First-principles data

SnInAu(0001) [R3̄m] (t_film = 15.3 Å) was studied in r2SCAN meta-GGA, where its density of states within about 0.2 eV of the Fermi energy equals 0.400 states/eV per atom.
A neutral Li-on-Al antisite (site 1 of 2) in Li2AgAl3O6 [C2/m] (36-atom cell) was studied in PBE+D3, where its largest local magnetic moment (spin contribution) equals 0.288 μ_B.
CoFeVSi(110) [F4̄3m] (t_film = 4.0 Å) was studied in DFT (PBEsol), where its magnetic moment equals 0.1 μ_B/atom.
cuprite copper(I) oxide(111) (t_film = 7.3 Å) was studied in PBEsol+U, where its electron affinity (EA) equals 4.4 eV. Experimentally, Cu2O (cuprite, Pn-3m) has an electron affinity of 3.1 eV (300 K, approximate value).
Within r2SCAN meta-GGA, In₃PAsSb(010) [Cm] (t_film = 6.5 Å) is found to have a calculated lowest direct band-gap energy E_dir of 1.082 eV.
CdMg₂Cu₃P₄ [P4̄2m] was studied in DFT (PBEsol), where its mean atomic volume equals 18 Å^3/atom.
Be₂MgAs₂(112̄0) [P3̄m1] (t_film = 15.1 Å) was studied in DFT-LDA, where its ionisation energy equals 4.6 eV.
Within r2SCAN meta-GGA, the Sn_Al defect (11-fold site) in Al₃Pt₂ [P3̄m1] (1-in-27 doping, with -0.8% equibiaxial strain parallel to (0001)) (remark: doubtful: it includes the strain energy of another functional's geometry) is found to have a substitution energy of 1.6 eV.
A two-dimensional structure of iron(II) selenide [P4/nmm] (2-layer slab) was studied in rev-vdW-DF2 (remark: doubtful), where its vacuum work function equals 4.6 eV. When FeSe (P4/nmm) is measured, the work function is 5.05 eV (on the (001) face, by laser photoemission, on a cleaved crystal).
Within DFT (PBE), the (100) surface of TaMoGe2Si2 [C2/m] (8.1 Å film) is found to have a density of states within about 0.2 eV of the Fermi energy of 0.584 states/eV per atom.
Within DFT (PBEsol), a (101)-oriented slab of ditantalum silicide (approximately 10 Å thick) is found to have a density of states within about 0.2 eV of the Fermi energy of 0.834 states/eV per atom.
Within DFT-LDA, a (101̄0)-oriented slab of Zn₃Cd₂MgO₆ (~10 Å thick ({11-20} of the parent hexagonal lattice), outermost Cd replaced by Hg) is found to have a calculated lowest direct band-gap energy E_dir of 1.177 eV.
B2 AgSc(110) [Pm3̄m] (t_film = 7.3 Å) was studied in DFT (PBEsol), where its density of states within about 0.2 eV of the Fermi energy equals 1.240 states/eV per atom.
Within r2SCAN meta-GGA, SnGeO₄ [Cmmm] (remark: doubtful: it includes the strain energy of another functional's geometry) is found to have a formation energy from the elements of -1.8 eV atom⁻¹.
Within DFT-LDA, Al₉MoNbTaTi₄ [Pmmm] is found to have a Mo–neighbour distance averaged over the 12 closest atoms of 2.771 Å.
AlNiZr(101̄0) [P6̄2m] (t_film = 17.7 Å) was studied in DFT (PBEsol), where its vacuum work function equals 3.7 eV.